Computed values

When MgCd$_3$SeS$_3$ (No. 160) is calculated with MACE-MPA-0 (machine-learned potential), the bulk elastic modulus is 49 GPa.
When TlCu$_4$S$_3$ (No. 123) is calculated with PBEsol, the bulk elastic modulus is 60 GPa.
When PdIn$_2$ (No. 140) is calculated with PBEsol, the bulk elastic modulus is 92 GPa.
We ran HISS on LaPd$_2$Al (No. 166) and found that its bulk elastic modulus is 89 GPa.
When AsFCl2 (Cm) is calculated with HSE06+D3(BJ) (remark: doubtful: it relaxed to a cell whose proportions differ from the given one's by over 8%), the bulk elastic modulus is 7 GPa.
We ran PBEsol on Ta$_3$NbVN$_5$ (No. 156) and found that its bulk elastic modulus is 351 GPa.
When ScAsO$_4$ (No. 65) is calculated with PBEsol, the bulk elastic modulus is 196 GPa.
We ran PBEsol on TiFeB$_2$ (No. 38) and found that its bulk elastic modulus is 240 GPa.
We ran SOGGA on MgLa$_2$Y (No. 99) and found that its bulk elastic modulus is 33 GPa.
When Cu$_2$HgSiSe$_4$ (No. 121) is calculated with PET-OMAD-S (machine-learned potential), the bulk elastic modulus is 67 GPa.
We ran MACE-MPA-0 (machine-learned potential) on CoPd$_3$Ni$_4$ (No. 123) and found that its bulk elastic modulus is 183 GPa.
When W4Rh (I4/m) is calculated with PBEsol, the bulk elastic modulus is 308 GPa.
We ran PBEsol on FrK$_3$I$_4$ (No. 65) and found that its bulk elastic modulus is 11 GPa.
When ScAgZn$_2$ (No. 216) is calculated with HISS, the bulk elastic modulus is 89 GPa.
When YIn$_2$AlN$_4$ (No. 6) is calculated with PBEsol, the bulk elastic modulus is 141 GPa.
We ran PBEsol on ZnP$_2$ (No. 98) and found that its bulk elastic modulus is 68 GPa. Experimentally, ZnP2 (P43212) has a bulk modulus of 63.6 GPa (by ultrasound, on a single crystal).
We ran HSE06 on HfZr2BC (C2/c) and found that its bulk elastic modulus is 156 GPa.
We ran PBEsol on CuPtNiAl$_3$ (No. 99) and found that its bulk elastic modulus is 164 GPa.
We ran PBEsol on TaNb$_3$Ga$_2$B$_2$ (No. 8) and found that its bulk elastic modulus is 172 GPa.
We ran PBEsol on Pt$_4$AlGa$_3$ (No. 229) and found that its bulk elastic modulus is 194 GPa.
We ran PET-MAD-S 1.6 (machine-learned potential) on ScCu3AuSn (R3m) and found that its bulk elastic modulus is 111 GPa.
We ran PET-MAD-S 1.6 (machine-learned potential) on Ga3B2NP4 (R3m) and found that its bulk elastic modulus is 121 GPa.
When Hg3ZnSeSTe2 (Amm2) is calculated with PET-MAD-S 1.6+D3(BJ) (machine-learned potential), the bulk elastic modulus is 50 GPa.
We ran rVV10 on ScTiO (P4/nmm) and found that its bulk elastic modulus is 147 GPa.
When Rb2AuI (R3m) is calculated with PET-OMat-S (machine-learned potential), the bulk elastic modulus is 9 GPa.
We ran PBEsol on BaIrCl$_6$ (No. 166) and found that its bulk elastic modulus is 27 GPa.
When Zn$_6$TiO$_8$ (No. 225) is calculated with PBEsol, the bulk elastic modulus is 160 GPa.
We ran MACE-MPA-0 (machine-learned potential) on CuSnAs$_2$ (No. 122) and found that its bulk elastic modulus is 60 GPa.
We ran optB88-vdW on RbGeSbBr6 (P312) (remark: doubtful: it relaxed to a cell whose proportions differ from the given one's by over 8%) and found that its bulk elastic modulus is 15 GPa.
When NbCoMo$_4$ (No. 65) is calculated with SevenNet-l3i5 (machine-learned potential), the bulk elastic modulus is 241 GPa.
When Ag2Se (P212121) is calculated with PBEsol, the bulk elastic modulus is 73 GPa.
We ran PET-OMAD-S (machine-learned potential) on Ag4SnSb (C2/m) and found that its bulk elastic modulus is 78 GPa.